Computed values

formula & space group & expt. & method & computed energy gap [eV] \\
\hline
LiSr2CoN2 & P42/mnm & - & r2SCAN & 0.48 \\
In15SnO24 & C2, monoclinic & - & r2SCAN & 0.00 \\
Ag2BeSnS4 & I-42m & - & r2SCAN & 0.79 \\
KCuF5 & Immm, orthorhombic & - & r2SCAN & 0.72 \\
K2NaVF6 & R-3m, rhombohedral & - & r2SCAN+U & 1.77 \\
2H-niobium(IV) telluride & - & NbTe2 (C2/m): band gap = 0 eV (a metal, no gap) & r2SCAN+rVV10 & 0.00 \\
CdGaSbSe & R3m, rhombohedral & - & r2SCAN+rVV10 & 0.61 \\
Zr2CoP & P21/m, monoclinic & - & r2SCAN & 0.00 \\
Sr2MnWO6 & P21/c, monoclinic & - & r2SCAN+U & 2.25 \\
Ba3Cr2MoO9 & P63/mmc & - & r2SCAN+U & 1.56 \\
In2IrO6 & Pnnm, orthorhombic & - & r2SCAN & 0.52 \\
Ca2MgMoO6 & P21/c & - & r2SCAN & 2.94 \\
FeGaIrO6 & P-31c, trigonal & - & r2SCAN+U & 0.27 \\
PbCu2O2 & C2/c, monoclinic & band gap = 1.7 eV (powder, optical measurement) & r2SCAN & 0.85 \\
nickel(II) metavanadate (NiV2O6) & C2/m, monoclinic & - & r2SCAN+U & 2.63 \\
BaNi3V2O8(OH)2 & R-3m & - & r2SCAN+U & 2.73 \\